1. ordered Cd0.25Zn0.75S (P-4m2): r²SCAN static dielectric constant 8.8
2. YBO2S (Cmc2_1): GGA-PBEsol static dielectric constant 9.8
3. CaN6 (Fddd): GGA-PBEsol static dielectric constant 7.6
4. SnScIO6 (P312), under biaxial strain of -1.2% in the (0001) plane: GGA-PBEsol (remark: doubtful) static dielectric constant 31.6
5. Mg6TeS5 (P31m): GGA-PBEsol static dielectric constant 7.4
6. ordered RbLiZn0.5Cd0.5Se2 (C222): r²SCAN static dielectric constant 9.8
7. RaP2O6 (P-31m): GGA-PBEsol static dielectric constant 10.4
8. ZnRa2F6 (P-3m1): r2SCAN+D3(BJ)-ATM static dielectric constant 11.9
9. quartz-type GeO2, under biaxial strain of -3% in the (0001) plane: SG4 static dielectric constant 6.5; vs experimental value: unstrained GeO2 (P42/mnm): static permittivity 14.5 (single crystal, in the basal plane, infrared reflectance)
10. IrCsTe2 (P6_3/mmc): GGA-PBEsol (remark: doubtful) static dielectric constant 15.2
11. GaNaCs2H6 (Fm-3m): r2SCAN+D3(BJ) static dielectric constant 10.0
12. TlMgRbF4 (I4mm), under biaxial strain of -1.2% in the (001) plane: r²SCAN static dielectric constant 12.8
13. Na2YBiTe3Se (Pm), +2% biaxial strain in the (010) plane: r²SCAN static dielectric constant 23.1
14. BaSr2Tl3S3Cl3 (Cm), -2% biaxial strain in the (001) plane: r²SCAN static dielectric constant 9.8
15. ordered AgGa0.5Al0.5S2 (I-4): GGA-PBEsol static dielectric constant 9.1
16. Mg3CdTe2S2 (Cmm2): r²SCAN static dielectric constant 7.8